crystal	space group	case	method	remark	result	measured
MgHfN2	R-3m	-	PET-OMAD-S (machine-learned potential)	-	V/N 11.1 Å^3/atom	-
Cs4Na2Li2Te3Se	Fmm2	-	PBEsol	-	directionally averaged hole effective mass (harmonic mean) 0.817 m_0; Hill-averaged shear modulus G_H 8.52 GPa; VRH-averaged elastic modulus E 21.94 GPa; highest phonon frequency at q = 0 for the cell used in the calculation 260.0 1/cm; ΔE_mix vs. P-4m2 Cs2NaLiTe2 and P-4m2 Cs2NaLiSe2 7.177 meV atom⁻¹; ν (Hill average) 0.288	-
Nb2As	I4/mmm	-	HSE06	-	calculated VBM–CBM gap 0.00 eV	-
4H-Cu	-	-	PET-MAD-S 1.6 (machine-learned potential)	without LO-TO splitting	top zone-centre optical mode 253 1/cm	-
SrPdAg4	P-6m2	-	PET-OMat-S (machine-learned potential)	-	ΔH_f -0.29 eV atom⁻¹	-
Y2RuCo3	R-3m	-	HSE06	-	net magnetic moment μ 0.90 Bohr magnetons per atom	-
PdNi2Ga	P4/mmm	-	HSE06	doubtful: it relaxed to a cell whose proportions differ from the given one's by over 8%	V/N 12.9 Å^3/atom	-
scheelite-type YVO4	I41/a	uniaxial [001] strain of +2%	r2SCAN	-	calculated minimum direct band gap 3.192 eV	unstrained YVO4 (I41/amd): band gap = 3.5 eV (host of activated phosphor)
LiAgS	Cmme	-	PBEsol	-	polycrystalline shear wave velocity 1.682 km/s; Θ_D (elastic) 213.5 K	-
Sn4Ge7Si	P3m1	-3% isotropic strain within the (0001) plane	MS2	-	electronic DOS in a window of about ±0.4 eV centered on the Fermi energy 0.184 states/eV per atom	-
BeZn5O6	P31m	-	PBEsol	-	V/N 10.8 Å^3/atom	-
r-BN	R3m	ε_biax = +2% in the (0001) plane, all other strains zero	LDA	without LO-TO splitting	top zone-centre optical mode 1305 1/cm	unstrained BN (rhombohedral, ABC stacking, R3m): highest zone-centre phonon = 1366 cm⁻¹ (powder, Raman spectroscopy)